Computed values

| Compound | Space group | Functional | Volume [Å3/atom] | experimental value |
|---|---|---|---|---|
| U2CsO4F5 | Cmcm | r2SCAN | 19.1 | volume = 18.56 Å³/atom (293 K, diffraction) |
| SrGa2O7B2 | R32 | r2SCAN | 14.6 | SrGa2O7B2 (Cmcm): volume = 11.67 Å³/atom (diffraction) |
| lead indium fluoride PbInF4 | P-1 | r2SCAN | 17.0 | - |
| Rb2TcI2Cl4 | I4/mmm | r2SCAN+rVV10 | 31.5 | - |
| francium sodium bromide Fr2Na3Br5 | C2/m | r2SCAN+rVV10 | 35.0 | - |
| cesium sodium terbium bromide Cs2NaTbBr6 | Fm-3m | r2SCAN+rVV10 | 35.4 | - |
| silver copper vanadium oxide AgCuVO4 | Pnma | r2SCAN+U | 12.0 | - |
| intermetallic Y2Mg3Pt4 | P21/c | r2SCAN | 19.5 | - |
| ordered Mg2In0.5Ga0.5 | C2/m | r2SCAN | 21.2 | - |
| intermetallic Mg4PdPt2 | R-3m | r2SCAN | 17.5 | - |
| potassium vanadium bromide KV2Br6 | C2/m | r2SCAN+U+rVV10 | 30.4 | - |
| intermetallic RhPt9Ga2 | P4/mmm | r2SCAN | 15.0 | - |
| Rb8Sb2Po | Immm | r2SCAN+rVV10 | 45.2 | - |
| zirconium copper phosphide Zr4CuP | P4/mcc | r2SCAN | 18.9 | - |
| Ba2Pt5Ga4 | Fmmm | r2SCAN | 20.6 | - |
| intermetallic TiZnGa2 | P4/mmm | r2SCAN | 14.8 | - |
| intermetallic TiV7 | R-3m | r2SCAN | 14.1 | - |
| lanthanum indium germanide La5InGe2 | I4/mcm | r2SCAN | 31.9 | - |
| intermetallic Hf3Co2Rh | P4/mmm | r2SCAN | 16.4 | - |
| copper nickel silicide Cu2NiSi | P4/mmm | r2SCAN | 11.2 | - |
| rubidium magnesium manganese chloride Rb3Mg2MnCl9 | P-3m1 | r2SCAN+U+rVV10 | 24.9 | - |
| potassium strontium neptunium fluoride K2SrNpF8 | Pmmm | r2SCAN | 16.8 | - |
| calcium plutonium tantalum nitride Ca3Pu2TaN6 | C2/m | r2SCAN | 14.1 | - |
| VMnSb | F-43m | r2SCAN | 18.9 | - |
| Ga2Ca6NF | Fm-3m | r2SCAN | 22.8 | - |
| potassium gold protactinium telluride K2Au2PaTe4 | C2/m | r2SCAN+rVV10 | 32.5 | - |
| La3SeS2 | Immm | r2SCAN+rVV10 | 26.2 | - |
| Ra2CaTe3 | P-3m1 | r2SCAN+rVV10 | 41.5 | - |
| C2H9ClFeN3O3S | P-1 | r2SCAN+rVV10 | 10.6 | volume = 11.19 Å³/atom (153 K, diffraction) |
| intermetallic TaPt4Be3 | P4/mmm | r2SCAN | 12.5 | - |
| Ag4TeO5 | C2/c | r2SCAN | 13.7 | - |
| intermetallic La2Pd3PtIn2 | P3m1 | r2SCAN | 22.1 | - |